First-principles data

| compound | symmetry | measured | functional | remark | result |
|---|---|---|---|---|---|
| Cu5NiSe8 | F-43m | - | PET-OMat-S (machine-learned potential) | - | Poisson's ratio (Hill average) 0.414; longitudinal speed of sound in a polycrystal 4.065 km/s; transverse speed of sound in a polycrystal 1.556 km/s; elastic Debye temperature 196.1 K |
| orthorhombic FeMoV₂ | Pmma | - | DFT-PBEsol | - | Poisson's ratio (Hill average) 0.321; longitudinal speed of sound in a polycrystal 6.683 km/s; transverse speed of sound in a polycrystal 3.431 km/s; elastic Debye temperature 490.0 K |
| Co5GaBC | Imm2 | - | DFT-PBEsol | - | Poisson's ratio (Hill average) 0.317; longitudinal speed of sound in a polycrystal 6.682 km/s; transverse speed of sound in a polycrystal 3.457 km/s; elastic Debye temperature 545.4 K |
| cubic IrBa₂O₆ | Fm3̄m | - | DFT-PBEsol | - | Poisson's ratio (Hill average) 0.332; longitudinal speed of sound in a polycrystal 3.714 km/s; transverse speed of sound in a polycrystal 1.864 km/s; elastic Debye temperature 254.3 K |
| cubic GaFe₆Ge | Fm3̄m | - | DFT-r2SCAN | - | Poisson's ratio (Hill average) 0.310; longitudinal speed of sound in a polycrystal 5.545 km/s; transverse speed of sound in a polycrystal 2.912 km/s; elastic Debye temperature 421.9 K |
| Ti3AlC | Pm-3m | Poisson's ratio = 0.25 (powder) | DFT-r2SCAN | - | Poisson's ratio (Hill average) 0.228; longitudinal speed of sound in a polycrystal 8.549 km/s; transverse speed of sound in a polycrystal 5.072 km/s; elastic Debye temperature 686.2 K |
| cubic Mo₅Nb₃ | Im3̄m | - | PET-OMAD-S (machine-learned potential) | - | Poisson's ratio (Hill average) 0.354; longitudinal speed of sound in a polycrystal 5.627 km/s; transverse speed of sound in a polycrystal 2.675 km/s; elastic Debye temperature 355.2 K |
| cubic Cu₄ScMg | F4̄3m | - | DFT-PBEsol | - | Poisson's ratio (Hill average) 0.286 |
| orthorhombic NiCoPd₈Fe₆ | Cmmm | - | DFT-PBEsol | - | Poisson's ratio (Hill average) 0.302; longitudinal speed of sound in a polycrystal 5.561 km/s; transverse speed of sound in a polycrystal 2.961 km/s; elastic Debye temperature 418.0 K |
| beta1-trinickel silicide | - | - | DFT-PBEsol | - | Poisson's ratio (Hill average) 0.288; longitudinal speed of sound in a polycrystal 6.957 km/s; transverse speed of sound in a polycrystal 3.796 km/s; elastic Debye temperature 578.0 K |
| cubic Sn₄Pt₄MnLi₃ | P4̄3m | - | DFT-r2SCAN | not the ground state | Poisson's ratio (Hill average) 0.392; longitudinal speed of sound in a polycrystal 3.596 km/s; transverse speed of sound in a polycrystal 1.514 km/s; elastic Debye temperature 188.8 K |
| trigonal Be₈Se₇O | P3m1 | - | DFT-PBEsol | - | Poisson's ratio (Hill average) 0.233; longitudinal speed of sound in a polycrystal 6.126 km/s; transverse speed of sound in a polycrystal 3.615 km/s; elastic Debye temperature 479.1 K |
| cubic HfCa₆Se₈ | Fm3̄m | - | DFT-r2SCAN | - | Poisson's ratio (Hill average) 0.224; longitudinal speed of sound in a polycrystal 4.550 km/s; transverse speed of sound in a polycrystal 2.715 km/s; elastic Debye temperature 297.3 K |
| A15 PtMo₃ | - | - | DFT-r2SCAN | - | Poisson's ratio (Hill average) 0.356; longitudinal speed of sound in a polycrystal 5.607 km/s; transverse speed of sound in a polycrystal 2.651 km/s; elastic Debye temperature 355.9 K |
| L12 TaIr3 | Pm-3m | - | DFT-PBEsol | - | Poisson's ratio (Hill average) 0.236; longitudinal speed of sound in a polycrystal 5.573 km/s; transverse speed of sound in a polycrystal 3.276 km/s; elastic Debye temperature 441.6 K |
| cubic Ag₇Rh | Fm3̄m | - | DFT-PBEsol | - | Poisson's ratio (Hill average) 0.375 |